First-principles data

When LaMn2Si2 (I4/mmm) is measured, the net moment is 0.688 μB/atom (give or take 0.08, the ferromagnetic component of a canted order, at 3 K, by neutron diffraction, on a powder). revPBE gives LaMn2Si2 in I4/mmm a magnetic moment per atom of 0.70 μB/atom.
DFT-PBEsol predicts that antiperovskite Co3SnC (no spin) has a calculated band gap of 0.00 eV.
Measurements on SnO2 (P42/mnm) find an electron mass of 0.3 m_e (density-of-states). DFT (LDA) predicts that SnO2 in P3221 has an effective mass of electrons of 0.25 m_e.
PET-OMAD-S (machine-learned potential) predicts that Ge4S7Se in R3m has a VRH shear modulus G of 36.53 GPa, a Young's modulus (Voigt–Reuss–Hill average) of 89.89 GPa, a C11 of 110.0 GPa, a C12 of 30.62 GPa, a C13 of 24.31 GPa and a C33 of 121.5 GPa.
PET-OMAD-S (machine-learned potential) gives trigonal CdZn2O3 in P3m1 a bulk elastic modulus of 124 GPa.
DFT-PBEsol predicts that orthorhombic Co2Pd in Cmcm (no spin) (remark: doubtful) has a b of 13.57 Å.
DFT (LDA) gives trigonal SnGeSe4 in P-3m1 a near-Fermi-level density of states (DOS, window half-width ≈ 0.4 eV) of 0.310 states/eV per atom.
LAK predicts that orthorhombic Ti2GeSi3 in C222 (+1.8% shear strain between [010] and [001]) has a near-Fermi-level density of states (DOS, window half-width ≈ 0.4 eV) of 0.336 states/eV per atom, a strain energy per atom of 1.230 meV/atom and a shearing stress of 1.480 GPa.
MACE-MPA-0 (machine-learned potential) gives MgZn2S3 in P3m1 an atomic volume of 21.2 Å^3/atom.
MACE-MPA-0 (machine-learned potential) gives monoclinic SiGe5Sb8 in Pm (remark: without LO-TO splitting) an ω_max(Γ) of 294 cm-1.
PET-OMAD-S (machine-learned potential) gives orthorhombic Pt3Zn3Sb2 in Pmm2 (at 4 GPa) an atomic volume of 16.3 Å^3/atom.
In the lab, GaAl3O6 (alloy, R-3c) shows a band gap of 7.88 eV (film, XPS energy-loss onset). PBE0 gives rhombohedral GaAl3O6 in R3 a calculated band gap of 7.45 eV.
PET-OMat-S (machine-learned potential) predicts that trigonal GeSi5 in P3m1 has a C44 of 52.42 GPa, a νH of 0.214, a hardness (Vickers, empirical estimate) of 8.799 GPa, a longitudinal wave velocity of the polycrystalline aggregate of 7.532 km s⁻¹, a polycrystalline shear wave velocity of 4.544 km s⁻¹ and an elastic-constant Debye temperature TD of 543.1 K.
DFT-PBEsol gives tetragonal ThPd4Al8 in I4/mmm a ρ of 6.878 g cm⁻³, a mean NN distance of 2.662 Å, a unit-cell edge length a of 8.856 Å, a c lattice constant of 5.378 Å and an avg. NN distance at the Pd site (10 neighbors) of 2.673 Å.
DFT-PBE predicts that trigonal HgZn3Te4 in P3m1 has an effective mass of electrons of 0.06 m_e.
PET-MAD-S 1.6+D3(BJ) (machine-learned potential) predicts that monoclinic Y6InAlN8 in C2/m has an E_f of -1.68 eV per atom.